Simulation summary

Crystal & Space group & Case & Method & Remark & Result & measured \\
\hline
SrCa3O4 & Cmmm & - & r2SCAN & - & D$_{calc}$ 3.86 g/cc; energy relative to competing phases 29 meV per atom; E$_{coh}$ 5.55 eV per atom & - \\
Sm$_{2}$BiO$_{2}$ & I4/mmm & - & r2SCAN+rVV10 & - & D$_{calc}$ 8.50 g/cc; energy relative to competing phases -99 meV per atom; density of states at the Fermi energy 0.13 per eV per atom & - \\
Ti$_{5}$SiSb$_{2}$ & I4/mcm & (100) surface plane & RPBE & - & RPBE ΔE$_{ads}$(*H) -1.02 eV; RPBE adsorption energy of OH -2.21 eV; RPBE adsorption energy difference ΔE_H − ΔE_OH 1.19 eV & - \\
Ag$_{3}$SnTe$_{3}$ & P2$_{1}$/c & - & r2SCAN & - & net magnetization 0.00 μB per atom & - \\
CsHgBr$_{3}$ & C2/c & - & r2SCAN+rVV10 & - & D$_{calc}$ 5.29 g/cc; energy relative to competing phases -10 meV per atom; E$_{coh}$ 2.38 eV per atom & - \\
HoPt$_{7}$ & Fm-3m & - & r2SCAN & 4f moments left out & net magnetization 0.00 μB per atom & - \\
C54 titanium disilicide & Fddd & (111) surface plane, slab: large & the study of adsorption in BEEF-vdW (on RPBE's structures) & - & σ$_{BEEF}$-vdW(ΔE$_{ads}$(H)) 0.06 eV; σ(E$_{ads}$) of OH from the BEEF-vdW ensemble 0.17 eV; σ$_{BEEF}$-vdW(ΔE$_{ads}$(H) − ΔE$_{ads}$(OH)) 0.14 eV & - \\
Hf$_{2}$Ta$_{2}$NbC$_{5}$ & R3m & - & r2SCAN & - & E$_{f}$ -0.85 eV per atom & - \\
B1 strontium telluride & - & (100) surface plane & r2SCAN & - & IP 4.72 eV & - \\
Heusler Co$_{2}$MnGe & - & neutral Co monovacancy (VCo) & r2SCAN with the RPA's correction & - & RPA-corrected cobalt vacancy formation energy 0.82 eV & - \\
tetragonal barium titanate & P4mm & (210) surface plane & r2SCAN & - & surface energy σ 0.98 J/m^2 & - \\
Zn3TeS2 & Cmc21 & - & r2SCAN & - & volume per atom 22.3 Å^3/atom & - \\
BaLu2Se4 & Pnma & - & r2SCAN & - & net magnetization 0.00 μB per atom & - \\
CsVTe$_{2}$ & C2/c & - & r2SCAN & - & E$_{f}$ -0.86 eV per atom & - \\
HfZn$_{2}$Al & P4/mmm & - & PBEsol & - & volume per atom 15.9 Å^3/atom & - \\
Sr-åkermanite (strontium magnesium disilicate) & P-42$_{1}$m & - & r2SCAN+rVV10 & - & volume per atom 13.7 Å^3/atom & volume = 13.81 Å³/atom (293 K, diffraction) \\
alpha-titanium silicon carbide & - & - & PBEsol & - & B$_{0}$ 197 GPa & bulk modulus = 206 GPa (diamond-anvil cell XRD) \\
Li3BN2 & P42/mnm & - & r2SCAN & - & depth of the hole polaron level 1.15 eV; self-trapping energy E$_{ST}$ of a hole 0.27 eV & - \\
monoclinic Sr$_{2}$CaWO$_{6}$ & - & - & r2SCAN+rVV10 & - & B$_{0}$ 132 GPa & - \\
Pb$_{2}$CdTeO$_{6}$ & P2$_{1}$/c & - & HSE06 & - & volume per atom 14.3 Å^3/atom & - \\
Hf$_{4}$Al$_{3}$ & P6/mmm & - & r2SCAN & - & B$_{0}$ 122 GPa & - \\
Ba2AgScO4 & P4/mmm & - & r2SCAN & - & net magnetization 0.00 μB per atom & - \\
TiNbTe$_{4}$ & P2/m & (001) surface plane & r2SCAN+rVV10 & - & work function Φ 4.82 eV & - \\
K$_{2}$MoS$_{4}$ (potassium tetrathiomolybdate) & Pnma & neutral S monovacancy (VS), under sulfur-rich conditions & r2SCAN & - & E$_{form}$ 2.62 eV & - \\
La$_{7}$YSc$_{8}$O$_{24}$ & Cm & - & HSE06 & - & E$_{f}$ -3.67 eV per atom & - \\
DyBi$_{3}$O$_{6}$ & R-3 & - & HSE06 & 4f levels left out & calculated direct band gap 3.62 eV & - \\
Gd$_{2}$Pt & Pnma & (001) surface plane & r2SCAN & - & r2SCAN molecular adsorption energy of H$_{2}$S -0.60 eV & - \\
Bi$_{4}$Al$_{7}$CrO$_{18}$ & P2 & - & r2SCAN & the magnetic order is undecided & net magnetization 0.10 μB per atom & - \\
Ca$_{2}$Bi$_{10}$O$_{17}$ & P1 & Li in an interstitial position (Li$_{i}$) & r2SCAN+rVV10, against HSE06's band edges & - & donor level below the CBM 0.73 eV; acceptor ionisation energy (E$_{A}$ − E$_{V}$) 2.75 eV; deepest defect transition level, from the nearer of the VBM and CBM 0.73 eV & - \\
Ca$_{2}$Pt$_{2}$Si & Fdd2 & neutral Pt monovacancy (VPt), under platinum-rich conditions & r2SCAN & - & E$_{form}$ 2.61 eV & - \\
beta-Ag2Te & P21/c & (101) surface & RPBE & - & surface energy σ 0.09 J/m^2 & - \\
Tl2Ba3O6 & I4/mmm & - & r2SCAN+rVV10 & - & D$_{calc}$ 7.61 g/cc; energy relative to competing phases 2 meV per atom; E$_{coh}$ 4.60 eV per atom & - \\